{"compound": "GaMgSr", "space_group": "P4/nmm", "method": "r2SCAN meta-GGA", "average volume per atom [Å3/atom]": 27.7}
{"compound": "InS2Sb", "space_group": "P1", "method": "r2SCAN meta-GGA", "average volume per atom [Å3/atom]": 26.9}
{"compound": "Br2Sb2Sn", "space_group": "R-3m", "method": "rev-vdW-DF2", "average volume per atom [Å3/atom]": 34.4}
{"compound": "PbSb2Te4", "space_group": "R-3m", "method": "r²SCAN+rVV10", "average volume per atom [Å3/atom]": 33.2}
{"compound": "Nowotny–Juza LiNZn", "method": "r2SCAN meta-GGA", "average volume per atom [Å3/atom]": 9.6, "experimental value": "volume 9.67 Å³/atom (diffraction)"}
{"compound": "Hf2N4Ta", "space_group": "C2/m", "method": "r2SCAN meta-GGA", "average volume per atom [Å3/atom]": 12.4}
{"compound": "AgBiCa", "space_group": "Pnnm", "method": "r2SCAN meta-GGA", "average volume per atom [Å3/atom]": 27.0}
{"compound": "CsBrF", "space_group": "Pmma", "method": "r2SCAN meta-GGA", "average volume per atom [Å3/atom]": 30.6}
{"compound": "BeSiZr", "space_group": "P63/mmc", "method": "r2SCAN meta-GGA", "average volume per atom [Å3/atom]": 14.5}
{"compound": "Bi2CsPd2", "space_group": "I4/mmm", "method": "r²SCAN+rVV10", "average volume per atom [Å3/atom]": 30.2}
{"compound": "Br2Lu", "space_group": "P63/mmc", "method": "GGA-PBE", "average volume per atom [Å3/atom]": 32.3}
{"compound": "CaEr2Hg6", "space_group": "P6/mmm", "method": "GGA-PBEsol", "average volume per atom [Å3/atom]": 22.9}
{"compound": "F6KV", "space_group": "R-3", "method": "r2SCAN meta-GGA", "average volume per atom [Å3/atom]": 13.9}
{"compound": "Br3GeRb", "space_group": "R3c", "method": "r2SCAN meta-GGA", "average volume per atom [Å3/atom]": 36.3, "experimental value": "Br3GeRb (Pna21): volume 34.80 Å³/atom (diffraction)"}
{"compound": "TaO2(OH)·H2O", "space_group": "Pc", "method": "r²SCAN+rVV10", "average volume per atom [Å3/atom]": 8.9}
{"compound": "AsBeHSr", "space_group": "P3m1", "method": "r2SCAN meta-GGA", "average volume per atom [Å3/atom]": 16.3}